Relaxed structures from a DFT study of Er on Dy's site in Dy2O3 (Ia-3)

They can include metastable forms and reference structures, such as a clean host or a free molecule. Learned potentials proposed many of the starting structures, and made any amorphous part.

A periodic cell (Dy31ErO48, charge +2), relaxed in HSE06:
80
Lattice="0 0 -10.5989 0 10.5989 0 10.5989 0 0" pbc="T T T"
Dy 0.004 5.287 -10.588
Dy 7.929 7.64 -10.597
Dy 2.965 8.061 -10.513
O 1.337 9.505 -9.667
O 3.802 1.371 -9.586
O 9.09 9.307 -9.556
O 6.798 3.937 -9.546
O 1.538 6.655 -9.518
O 9.469 1.594 -9.217
O 1.037 3.793 -9.219
O 6.305 6.804 -9.243
O 4.295 9.118 -9.169
O 6.653 1.057 -9.114
O 3.93 4.268 -9.123
O 9.223 6.381 -9.089
Dy 10.57 7.93 -8.358
Dy 5.295 2.668 -8.299
Dy 3.051 0.051 -7.961
Dy 8.266 0.028 -7.918
Dy 2.321 5.281 -7.926
Dy 7.599 5.305 -7.948
Dy 10.59 2.66 -7.591
Dy 5.315 7.927 -7.565
O 1.346 0.943 -6.884
O 9.217 4.259 -6.814
O 3.918 6.352 -6.781
O 6.671 9.557 -6.794
O 4.232 1.464 -6.714
O 6.337 3.793 -6.678
O 1.035 6.839 -6.686
O 9.592 9.102 -6.695
O 9.128 1.36 -6.302
O 1.486 3.904 -6.336
O 6.818 6.665 -6.332
O 3.758 9.244 -6.345
Dy 2.647 2.293 -5.322
Dy 7.948 2.996 -5.305
Dy 5.298 5.292 -5.31
Dy 10.592 5.307 -5.339
Dy 2.638 7.624 -5.276
Dy 7.965 8.3 -5.327
Dy 0.017 10.579 -5.271
Dy 5.297 10.585 -5.306
O 6.776 1.371 -4.288
O 3.801 3.894 -4.297
O 9.126 6.696 -4.243
O 9.553 3.83 -3.954
O 4.244 6.782 -3.951
O 6.351 9.093 -3.962
O 1.508 9.211 -4.005
O 1.072 1.501 -3.943
O 3.922 1.03 -3.793
O 6.675 4.266 -3.798
O 1.352 6.328 -3.81
O 9.239 9.537 -3.782
Dy 5.306 2.655 -3.019
Dy 10.53 7.863 -3.024
Dy 7.58 0.004 -2.69
Dy 2.991 5.252 -2.697
Dy 8.287 5.298 -2.654
Dy 2.389 0.078 -2.599
Dy 10.596 2.699 -2.358
Dy 5.335 7.921 -2.365
O 9.177 1.107 -1.56
O 1.365 4.267 -1.503
O 6.707 6.358 -1.503
O 3.904 9.463 -1.474
O 6.318 1.495 -1.393
O 4.246 3.76 -1.393
O 9.586 6.841 -1.342
O 9.094 3.954 -1.053
O 3.878 6.574 -1.124
O 6.795 9.237 -1.075
O 1.424 1.375 -1.038
O 1.094 9.11 -0.494
Dy 5.32 0.008 -0.017
Er 10.368 0.259 -0.01
Dy 7.87 2.372 -0.032
Dy 2.638 3 0
Dy 5.346 5.242 -0.043

A periodic cell (Dy31ErO48), relaxed in HSE06:
80
Lattice="0 0 -10.5989 0 10.5989 0 10.5989 0 0" pbc="T T T"
Dy 2.646 2.992 -10.598
O 3.802 1.373 -9.558
O 6.801 3.927 -9.56
O 1.498 6.675 -9.56
O 9.109 9.233 -9.575
O 9.573 1.486 -9.236
O 1.04 3.803 -9.229
O 6.341 6.8 -9.231
O 4.252 9.097 -9.23
O 6.674 1.041 -9.101
O 3.926 4.257 -9.101
O 9.225 6.346 -9.103
O 1.364 9.572 -9.113
Dy 5.3 2.651 -8.298
Dy 0 7.955 -8.305
Dy 2.993 0.002 -7.954
Dy 2.302 5.301 -7.951
Dy 7.603 5.301 -7.952
Dy 8.3 10.595 -7.957
Dy 0.002 2.646 -7.608
Dy 5.297 7.949 -7.607
O 1.373 1.041 -6.798
O 9.227 4.255 -6.804
O 3.925 6.342 -6.801
O 6.671 9.557 -6.804
O 4.256 1.5 -6.674
O 6.342 3.8 -6.674
O 1.04 6.802 -6.675
O 9.557 9.099 -6.678
O 9.098 1.371 -6.349
O 1.498 3.927 -6.344
O 6.798 6.671 -6.344
O 3.797 9.228 -6.346
Dy 5.298 0 -5.301
Dy 10.598 0 -5.303
Dy 2.649 2.304 -5.3
Dy 7.949 2.994 -5.303
Dy 5.298 5.299 -5.302
Dy 10.597 5.3 -5.302
Dy 2.648 7.605 -5.301
Dy 7.948 8.294 -5.305
O 6.8 1.371 -4.259
O 3.798 3.927 -4.259
O 9.097 6.67 -4.26
O 1.498 9.228 -4.256
O 1.04 1.5 -3.925
O 9.556 3.796 -3.929
O 4.255 6.798 -3.93
O 6.341 9.097 -3.93
O 3.925 1.042 -3.799
O 6.672 4.257 -3.803
O 1.37 6.343 -3.801
O 9.224 9.557 -3.805
Dy 5.3 2.649 -2.997
Dy 10.596 7.951 -2.996
Dy 2.994 5.298 -2.652
Dy 8.294 5.297 -2.652
Dy 7.604 10.597 -2.65
Dy 2.295 0.002 -2.646
Dy 10.595 2.644 -2.3
Dy 5.296 7.948 -2.307
O 9.232 1.026 -1.49
O 1.371 4.253 -1.502
O 6.67 6.341 -1.504
O 3.922 9.557 -1.502
O 6.343 1.5 -1.372
O 4.254 3.797 -1.374
O 9.555 6.797 -1.376
O 1.025 9.111 -1.368
O 1.486 1.364 -1.027
O 9.098 3.923 -1.043
O 3.795 6.672 -1.044
O 6.795 9.226 -1.046
Dy 7.953 2.298 0
Dy 5.298 5.299 -0.004
Dy 10.598 5.299 -0.003
Dy 7.95 7.606 -0.004
Dy 2.643 8.3 -0.006
Er -0.001 10.598 -0.002
Dy 5.298 10.598 -0.002

A periodic cell (Dy31ErO48, charge -2), relaxed in HSE06:
80
Lattice="0 0 -10.5989 0 10.5989 0 10.5989 0 0" pbc="T T T"
Dy 7.956 2.318 -10.597
Dy 7.955 7.641 -10.587
Dy 2.657 8.3 -10.592
Er 0.124 0.124 -10.475
Dy 2.521 2.909 -10.429
O 3.982 1.414 -9.675
O 6.798 3.946 -9.556
O 1.508 6.692 -9.56
O 9.133 9.262 -9.541
O 9.47 1.519 -9.209
O 0.925 3.982 -9.186
O 6.332 6.822 -9.227
O 4.261 9.131 -9.24
O 6.691 1.039 -9.091
O 3.908 4.282 -9.088
O 9.212 6.382 -9.107
O 1.39 9.471 -9.08
Dy 5.304 2.663 -8.313
Dy 0.002 7.956 -8.281
Dy 2.909 0.17 -8.078
Dy 8.299 0.007 -7.942
Dy 2.286 5.304 -7.936
Dy 7.619 5.311 -7.947
Dy 0.17 2.521 -7.69
Dy 5.261 7.985 -7.606
O 9.23 4.286 -6.802
O 3.923 6.353 -6.786
O 6.672 9.55 -6.799
O 4.282 1.511 -6.691
O 6.353 3.813 -6.675
O 1.042 6.799 -6.653
O 1.413 0.925 -6.617
O 9.55 9.09 -6.647
O 9.131 1.359 -6.337
O 1.511 3.908 -6.317
O 6.786 6.679 -6.339
O 3.797 9.23 -6.314
Dy 2.663 2.287 -5.295
Dy 7.984 2.993 -5.338
Dy 5.294 5.294 -5.305
Dy 10.596 5.275 -5.315
Dy 2.651 7.619 -5.288
Dy 7.946 8.283 -5.293
Dy 5.284 10.597 -5.324
Dy 10.587 10.597 -5.252
O 6.822 1.372 -4.267
O 9.104 6.668 -4.251
O 3.813 3.924 -4.246
O 1.492 9.212 -4.218
O 1.039 1.508 -3.907
O 9.55 3.8 -3.927
O 4.26 6.787 -3.92
O 6.347 9.104 -3.931
O 3.946 1.043 -3.8
O 6.679 4.26 -3.813
O 1.371 6.332 -3.777
O 9.222 9.522 -3.769
Dy 5.311 2.652 -2.98
Dy 0.012 7.955 -2.958
Dy 8.283 5.307 -2.653
Dy 2.318 0.003 -2.643
Dy 7.641 0.012 -2.644
Dy 2.992 5.261 -2.615
Dy 0.006 2.658 -2.3
Dy 5.306 7.946 -2.316
O 9.261 1.058 -1.465
O 1.358 4.261 -1.468
O 6.668 6.347 -1.495
O 3.952 9.55 -1.509
O 6.382 1.492 -1.387
O 4.285 3.797 -1.369
O 9.521 6.831 -1.377
O 1.057 9.133 -1.338
O 1.519 1.39 -1.128
O 6.83 9.222 -1.078
O 9.09 3.952 -1.049
O 3.799 6.673 -1.049
Dy 5.274 5.285 -0.003
Dy 10.597 5.347 -0.011
Dy 5.347 10.588 -0.002

A periodic cell (Dy31ErO48, charge +1, net moment 1 μB), relaxed in HSE06:
80
Lattice="0 0 -10.5989 0 10.5989 0 10.5989 0 0" pbc="T T T"
Er 10.569 0.072 -10.535
Dy 2.717 8.255 -10.529
O 3.8 1.37 -9.552
O 6.802 3.931 -9.555
O 1.502 6.67 -9.552
O 9.113 9.255 -9.573
O 9.556 1.508 -9.23
O 1.046 3.801 -9.237
O 6.345 6.807 -9.235
O 4.271 9.105 -9.215
O 6.67 1.047 -9.112
O 3.928 4.255 -9.114
O 9.23 6.358 -9.116
O 1.372 9.564 -9.137
Dy 5.3 2.658 -8.291
Dy 0.001 7.956 -8.297
Dy 2.317 5.299 -7.952
Dy 7.614 5.306 -7.956
Dy 2.987 0.008 -7.945
Dy 8.283 0.004 -7.948
Dy 0.004 2.656 -7.611
Dy 5.304 7.943 -7.602
O 1.369 1.044 -6.8
O 9.228 4.25 -6.811
O 3.926 6.347 -6.794
O 6.668 9.56 -6.802
O 4.255 1.501 -6.673
O 6.345 3.806 -6.673
O 1.045 6.805 -6.675
O 9.556 9.108 -6.677
O 1.5 3.929 -6.358
O 9.104 1.369 -6.347
O 6.797 6.673 -6.349
O 3.793 9.235 -6.336
Dy 5.312 0.004 -5.314
Dy 10.593 0.013 -5.307
Dy 2.656 2.331 -5.321
Dy 7.948 2.99 -5.309
Dy 0.001 5.284 -5.324
Dy 5.303 5.301 -5.304
Dy 2.658 7.605 -5.301
Dy 7.934 8.298 -5.315
O 6.798 1.374 -4.255
O 3.809 3.928 -4.256
O 9.089 6.66 -4.276
O 1.504 9.229 -4.181
O 1.059 1.512 -3.94
O 9.554 3.796 -3.934
O 4.251 6.793 -3.927
O 6.336 9.105 -3.93
O 3.932 1.054 -3.8
O 6.682 4.264 -3.8
O 1.368 6.326 -3.825
O 9.22 9.556 -3.823
Dy 10.557 7.904 -3.092
Dy 5.316 2.667 -2.991
Dy 2.363 0.066 -2.702
Dy 2.988 5.292 -2.652
Dy 8.286 5.295 -2.661
Dy 7.609 10.597 -2.65
Dy 10.591 2.647 -2.317
Dy 5.295 7.944 -2.314
O 9.237 1.032 -1.479
O 1.37 4.231 -1.502
O 6.691 6.358 -1.504
O 3.858 9.536 -1.485
O 6.343 1.5 -1.375
O 4.255 3.798 -1.375
O 9.605 6.856 -1.375
O 0.969 9.002 -1.326
O 9.1 3.944 -1.052
O 1.494 1.312 -1.045
O 3.812 6.663 -1.04
O 6.77 9.234 -1.049
Dy 5.297 0.016 0
Dy 7.937 2.32 -0.008
Dy 2.655 2.982 -0.001
Dy 0.009 5.294 0.001
Dy 5.313 5.293 -0.007
Dy 7.946 7.63 0

A periodic cell (Dy31ErO48, charge +2), relaxed in DD-RSH-CAM with forces of up to 0.17 eV/Å left:
80
Lattice="0 0 -10.5989 0 10.5989 0 10.5989 0 0" pbc="T T T"
Dy 0.004 5.288 -10.591
Dy 2.962 8.063 -10.513
O 1.331 9.497 -9.67
O 3.806 1.372 -9.58
O 9.095 9.306 -9.555
O 6.795 3.937 -9.544
O 1.535 6.657 -9.517
O 9.469 1.588 -9.215
O 1.038 3.797 -9.221
O 6.307 6.803 -9.243
O 4.289 9.121 -9.167
O 6.654 1.06 -9.118
O 3.929 4.266 -9.127
O 9.223 6.382 -9.096
Dy 10.568 7.928 -8.356
Dy 5.296 2.67 -8.297
Dy 3.052 0.053 -7.956
Dy 8.264 0.027 -7.918
Dy 2.321 5.281 -7.927
Dy 7.601 5.306 -7.949
Dy 10.59 2.661 -7.594
Dy 5.315 7.929 -7.567
O 1.349 0.95 -6.877
O 9.217 4.257 -6.812
O 3.916 6.355 -6.779
O 6.671 9.556 -6.79
O 4.234 1.463 -6.711
O 6.341 3.798 -6.679
O 1.038 6.834 -6.687
O 9.59 9.106 -6.697
O 9.13 1.361 -6.307
O 1.485 3.903 -6.339
O 6.813 6.666 -6.336
O 3.764 9.243 -6.347
Dy 2.648 2.296 -5.322
Dy 7.947 2.993 -5.306
Dy 5.297 5.292 -5.31
Dy 10.592 5.304 -5.341
Dy 2.639 7.625 -5.276
Dy 7.963 8.298 -5.328
Dy 0.016 10.581 -5.271
Dy 5.298 10.586 -5.303
O 6.775 1.371 -4.284
O 3.804 3.894 -4.292
O 9.125 6.692 -4.245
O 9.552 3.832 -3.954
O 4.241 6.779 -3.95
O 6.354 9.096 -3.96
O 1.502 9.211 -4.006
O 1.075 1.498 -3.941
O 3.922 1.035 -3.794
O 6.675 4.264 -3.803
O 1.352 6.329 -3.816
O 9.237 9.533 -3.788
Dy 5.309 2.657 -3.015
Dy 10.528 7.86 -3.03
Dy 7.582 0.005 -2.689
Dy 2.99 5.254 -2.695
Dy 8.284 5.296 -2.654
Dy 2.391 0.077 -2.604
Dy 10.593 2.696 -2.357
Dy 5.332 7.922 -2.367
O 9.177 1.105 -1.552
O 1.366 4.262 -1.501
O 6.706 6.361 -1.503
O 3.902 9.464 -1.471
O 6.321 1.492 -1.392
O 4.244 3.764 -1.393
O 9.583 6.837 -1.348
O 9.098 3.953 -1.055
O 3.881 6.576 -1.122
O 6.79 9.236 -1.077
O 1.424 1.372 -1.043
O 1.096 9.117 -0.474
Dy 5.32 0.008 -0.016
Er 10.373 0.257 -0.007
Dy 7.872 2.373 -0.031
Dy 2.639 2.999 0.001
Dy 5.347 5.243 -0.043
Dy 7.929 7.639 0

A periodic cell (Dy31ErO48), relaxed in DD-RSH-CAM:
80
Lattice="0 0 -10.5989 0 10.5989 0 10.5989 0 0" pbc="T T T"
Dy 2.646 2.989 -10.598
O 3.806 1.373 -9.556
O 6.797 3.926 -9.557
O 1.495 6.676 -9.557
O 9.113 9.233 -9.572
O 9.571 1.483 -9.236
O 1.042 3.806 -9.229
O 6.343 6.797 -9.231
O 4.249 9.101 -9.23
O 6.674 1.043 -9.105
O 3.926 4.255 -9.105
O 9.225 6.348 -9.106
O 1.364 9.57 -9.116
Dy 5.3 2.651 -8.295
Dy 0 7.955 -8.301
Dy 2.99 0.002 -7.954
Dy 2.305 5.301 -7.951
Dy 7.606 5.3 -7.952
Dy 8.296 10.596 -7.957
Dy 0.002 2.646 -7.611
Dy 5.298 7.949 -7.61
O 1.373 1.043 -6.795
O 9.227 4.253 -6.801
O 3.925 6.344 -6.798
O 6.671 9.555 -6.8
O 4.254 1.497 -6.674
O 6.344 3.803 -6.674
O 1.043 6.798 -6.676
O 9.555 9.102 -6.678
O 9.102 1.372 -6.351
O 1.495 3.927 -6.346
O 6.794 6.671 -6.347
O 3.8 9.228 -6.348
Dy 5.298 0 -5.301
Dy 10.598 0 -5.303
Dy 2.649 2.307 -5.3
Dy 7.949 2.99 -5.303
Dy 5.298 5.299 -5.302
Dy 10.597 5.3 -5.302
Dy 2.648 7.608 -5.301
Dy 7.948 8.291 -5.304
O 6.796 1.371 -4.257
O 3.802 3.927 -4.257
O 9.1 6.671 -4.258
O 1.494 9.228 -4.254
O 1.042 1.496 -3.925
O 9.554 3.8 -3.929
O 4.252 6.795 -3.93
O 6.343 9.1 -3.93
O 3.924 1.044 -3.803
O 6.672 4.254 -3.807
O 1.37 6.345 -3.804
O 9.224 9.555 -3.808
Dy 5.3 2.649 -2.994
Dy 10.596 7.951 -2.993
Dy 2.991 5.298 -2.652
Dy 8.291 5.297 -2.652
Dy 7.607 10.597 -2.65
Dy 2.299 0.002 -2.646
Dy 10.595 2.644 -2.303
Dy 5.296 7.948 -2.31
O 9.232 1.028 -1.486
O 1.371 4.25 -1.498
O 6.671 6.343 -1.5
O 3.922 9.555 -1.498
O 6.346 1.496 -1.373
O 4.252 3.8 -1.374
O 9.553 6.794 -1.376
O 1.027 9.114 -1.368
O 1.482 1.364 -1.029
O 9.102 3.923 -1.045
O 3.799 6.673 -1.046
O 6.791 9.226 -1.048
Er -0.001 -0.001 -0.002
Dy 7.953 2.301 0
Dy 5.298 5.299 -0.004
Dy 10.598 5.299 -0.003
Dy 7.95 7.609 -0.004
Dy 2.643 8.297 -0.005
Dy 5.298 10.598 -0.002

A periodic cell (Dy31ErO48, charge -2), relaxed in DD-RSH-CAM:
80
Lattice="0 0 -10.5989 0 10.5989 0 10.5989 0 0" pbc="T T T"
Dy 7.956 2.32 -10.597
Dy 7.956 7.643 -10.587
Dy 2.656 8.297 -10.592
Er 0.124 0.124 -10.475
Dy 2.523 2.906 -10.432
O 3.985 1.413 -9.671
O 6.796 3.945 -9.553
O 1.505 6.691 -9.557
O 9.136 9.261 -9.539
O 9.464 1.517 -9.208
O 0.929 3.985 -9.186
O 6.335 6.821 -9.227
O 4.258 9.133 -9.24
O 6.691 1.042 -9.093
O 3.909 4.28 -9.091
O 9.211 6.384 -9.109
O 1.39 9.465 -9.082
Dy 5.303 2.663 -8.309
Dy 0.002 7.956 -8.279
Dy 2.906 0.167 -8.076
Dy 8.297 0.007 -7.942
Dy 2.289 5.304 -7.936
Dy 7.62 5.311 -7.947
Dy 0.167 2.523 -7.693
Dy 5.262 7.984 -7.607
O 9.227 4.286 -6.797
O 3.923 6.356 -6.784
O 6.673 9.548 -6.796
O 4.279 1.508 -6.69
O 6.356 3.815 -6.676
O 1.046 6.796 -6.654
O 1.412 0.929 -6.614
O 9.546 9.092 -6.648
O 9.133 1.359 -6.34
O 1.508 3.909 -6.32
O 6.784 6.68 -6.342
O 3.802 9.228 -6.314
Dy 2.662 2.289 -5.296
Dy 7.984 2.992 -5.337
Dy 5.294 5.294 -5.305
Dy 10.596 5.277 -5.313
Dy 2.652 7.62 -5.288
Dy 7.946 8.281 -5.293
Dy 5.285 10.597 -5.323
Dy 10.588 10.596 -5.254
O 6.82 1.372 -4.263
O 3.815 3.923 -4.243
O 9.106 6.67 -4.248
O 1.489 9.211 -4.215
O 1.042 1.506 -3.908
O 9.547 3.803 -3.926
O 4.257 6.784 -3.92
O 6.35 9.107 -3.93
O 3.945 1.046 -3.803
O 6.679 4.257 -3.815
O 1.372 6.336 -3.779
O 9.221 9.52 -3.772
Dy 5.311 2.652 -2.979
Dy 0.011 7.956 -2.956
Dy 8.281 5.306 -2.653
Dy 2.32 0.002 -2.643
Dy 7.642 0.011 -2.643
Dy 2.992 5.262 -2.615
Dy 0.006 2.657 -2.302
Dy 5.306 7.946 -2.318
O 9.26 1.06 -1.463
O 1.359 4.259 -1.466
O 6.669 6.351 -1.492
O 3.95 9.547 -1.507
O 6.384 1.49 -1.388
O 4.285 3.802 -1.371
O 9.519 6.827 -1.378
O 1.06 9.136 -1.339
O 1.516 1.391 -1.134
O 9.092 3.951 -1.052
O 3.803 6.673 -1.051
O 6.827 9.221 -1.08
Dy 5.276 5.286 -0.002
Dy 10.596 5.345 -0.011
Dy 5.345 10.588 -0.003

A periodic cell (Dy31ErO48, charge +1, net moment 1 μB), relaxed in DD-RSH-CAM:
80
Lattice="0 0 -10.5989 0 10.5989 0 10.5989 0 0" pbc="T T T"
Er 10.573 0.096 -10.517
Dy 2.741 8.252 -10.513
O 3.801 1.374 -9.553
O 6.8 3.93 -9.555
O 1.504 6.676 -9.553
O 9.123 9.263 -9.576
O 9.552 1.512 -9.224
O 1.045 3.801 -9.237
O 6.345 6.806 -9.236
O 4.278 9.107 -9.208
O 6.671 1.049 -9.112
O 3.927 4.255 -9.116
O 9.228 6.362 -9.118
O 1.379 9.563 -9.145
Dy 5.301 2.659 -8.292
Dy 0.001 7.957 -8.303
Dy 2.314 5.3 -7.955
Dy 7.612 5.306 -7.958
Dy 2.992 0.013 -7.945
Dy 8.28 0.005 -7.944
Dy 0.002 2.658 -7.607
Dy 5.309 7.943 -7.597
O 1.371 1.043 -6.799
O 9.225 4.248 -6.811
O 3.922 6.353 -6.794
O 6.67 9.56 -6.799
O 4.254 1.502 -6.676
O 6.345 3.808 -6.675
O 1.045 6.808 -6.676
O 9.558 9.109 -6.678
O 1.5 3.928 -6.365
O 6.795 6.674 -6.352
O 9.109 1.368 -6.346
O 3.794 9.236 -6.336
Dy 5.313 0.009 -5.315
Dy 10.596 0.01 -5.299
Dy 2.66 2.336 -5.326
Dy 7.948 2.99 -5.309
Dy 0.001 5.277 -5.33
Dy 5.301 5.303 -5.304
Dy 2.655 7.608 -5.295
Dy 7.93 8.299 -5.318
O 6.8 1.374 -4.252
O 3.809 3.93 -4.255
O 9.086 6.654 -4.286
O 1.497 9.224 -4.155
O 1.069 1.513 -3.942
O 9.555 3.796 -3.934
O 4.247 6.792 -3.925
O 6.336 9.11 -3.93
O 3.933 1.061 -3.806
O 6.68 4.261 -3.806
O 1.363 6.322 -3.83
O 9.217 9.545 -3.824
Dy 10.538 7.882 -3.099
Dy 5.318 2.67 -2.996
Dy 2.377 0.076 -2.707
Dy 2.986 5.294 -2.652
Dy 8.284 5.29 -2.659
Dy 7.613 10.596 -2.649
Dy 10.593 2.643 -2.319
Dy 5.291 7.946 -2.314
O 9.241 1.029 -1.47
O 1.37 4.228 -1.504
O 6.687 6.359 -1.504
O 3.85 9.532 -1.477
O 6.345 1.499 -1.379
O 4.253 3.797 -1.379
O 9.594 6.842 -1.383
O 0.951 8.981 -1.302
O 9.103 3.935 -1.055
O 6.766 9.234 -1.052
O 1.497 1.309 -1.049
O 3.814 6.662 -1.038
Dy 5.298 0.018 -0.001
Dy 7.934 2.32 -0.008
Dy 2.654 2.986 -0.003
Dy 0.007 5.3 -0.006
Dy 5.314 5.29 -0.009
Dy 7.951 7.631 -0.009
